Simulation summary

Zr2CN (C2/m)
functional: r2SCAN
calculated E_g: 0.00 eV

K2NiF4-type Ba2ZrO4
functional: HSE06@PBE
calculated E_g: 4.97 eV

PbSiN2 (P3m1, trigonal)
functional: LDA
calculated E_g: 0.83 eV

3R-GaSe, 2D form, 4 layers
functional: PBE+D3(BJ)
calculated E_g: 1.11 eV
measured: GaSe (R3m): band gap = 3.5 eV (film, doped, 1 layer, 77 K, Scanning tunnelling spectroscopy)

ordered Mg0.5Zn0.5Se (10-10) surface (P6_3mc, hexagonal), 3.6 Å film
functional: HSE06
calculated E_g: 3.53 eV

SnGeTe2 (Cm)
functional: HSE06
calculated E_g: 0.46 eV

BeZnGe2As2P2 (C2, monoclinic)
functional: HSE06
calculated E_g: 1.49 eV

ordered CdS0.5Se0.5 (11-20) surface (R-3m, rhombohedral), 3.9 Å film
functional: PBE
calculated E_g: 1.13 eV